NaLiBe2P2 (P-3m1)
functional: RPA@r²SCAN
remark: doubtful: it includes the strain energy of another functional's geometry
formation energy: -0.64 eV/atom

PbCd2SeTe2 (Cm), -0.75% uniaxial strain along [010]
functional: TASK
calculated smallest direct gap: 2.605 eV

Ti (P6/mmm), -2.4% uniaxial strain along [1-100]
functional: HSE06
volume: 16.7 Å³/atom
observed: unstrained Ti (P63/mmc): volume = 17.64 Å³/atom (diffraction)

Br₆MgRbSb (No. 149)
functional: AM05
calculated band gap: 3.02 eV

CaO₃Si (No. 74)
functional: PBEsol
remark: without LO-TO splitting
highest zone-center phonon frequency: 887 cm-1

α-N₄Si₃
functional: GFN1-xTB (tight binding)
volume: 11.4 Å³/atom
observed: volume = 10.49 Å³/atom (diffraction)

AlB₂GaN₄ (No. 160), at a pressure of 9 GPa
functional: PBEsol
volume: 8.1 Å³/atom

InNaO₂ (No. 166)
functional: PBEsol
calculated band gap: 2.02 eV
observed: band gap = 3.9 eV (powder)

CuO₃Ta (No. 167)
functional: r2SCAN
volume: 11.0 Å³/atom

Mo2PtCo (Pmm2)
functional: HSE06
lowest optical phonon at the zone centre (negative if imaginary): 111.0 cm⁻¹

AgNiIn3 (P3m1)
functional: PBEsol+DMFT
calculated band gap: 0.00 eV

Ca₂CoLa₄Ni₃ (No. 8), (001) biaxial strain, ε = -2%
functional: r2SCAN
density of states within about 0.2 eV of the Fermi level: 0.799 states/eV per atom
energy relative to the unstrained cell: 5.633 meV/atom
mean in-plane stress, positive in tension: -1.580 GPa

AlCoMn₂ (No. 216), (110) biaxial strain, ε = -3%
functional: PBEsol+DMFT
largest lasting moment of a d shell in the paramagnet: 2.879 μB
largest instantaneous moment of a d shell: 3.211 μB

HfO₈SrV₂ (No. 164)
functional: PBEsol
mean electron effective mass: 1.18 m_e

BiGa₂Nb₄Rh₄Sb (No. 82)
functional: MACE-MPA-0 (machine-learned potential)
shear modulus (Hill average): 62.69 GPa
Young's modulus (Hill average): 166.4 GPa
elastic constant C11: 227.8 GPa
elastic constant C12: 124.9 GPa
elastic constant C13: 124.2 GPa
elastic constant C33: 241.3 GPa

AlIn₂N₃ (No. 119)
functional: GW (G₀W₀@r²SCAN)
calculated band gap: 1.42 eV

As₂F₂O₆Se (No. 147)
functional: rVV10
formation energy: -1.17 eV/atom

Cd₃Te₄Zn (No. 160)
functional: PBEsol
elastic Debye temperature: 171.5 K

HfV₄Zr (No. 216)
functional: PBEsol+DMFT
largest lasting moment of a d shell in the paramagnet: 0.472 μB
largest instantaneous moment of a d shell: 1.965 μB
mass enhancement of the quasiparticles: 1.308

D022 VAl3 (I4/mmm), +1.6% uniaxial strain along [100], other dimensions held
functional: TM
density of states within about 0.2 eV of the Fermi level: 0.239 states/eV per atom
mean Fermi velocity: 1.990 10⁵ m/s
energy relative to the unstrained cell: 2.826 meV/atom
uniaxial stress, positive in tension: 3.755 GPa

Ca₃O₉Sc₄ (No. 146)
functional: r2SCAN
mean electron effective mass: 2.07 m_e

Br₆Cs₂Hf (No. 166)
functional: r2SCAN
remark: without LO-TO splitting
highest zone-center phonon frequency: 200 cm-1

L12 Pt₃Sn
functional: MACE-MPA-0 (machine-learned potential)
volume: 16.7 Å³/atom
observed: volume = 16.00 Å³/atom (diffraction)

C49 HfSi2 (Cmcm)
functional: r2SCAN
volume: 16.2 Å³/atom
observed: volume = 16.23 Å³/atom (diffraction)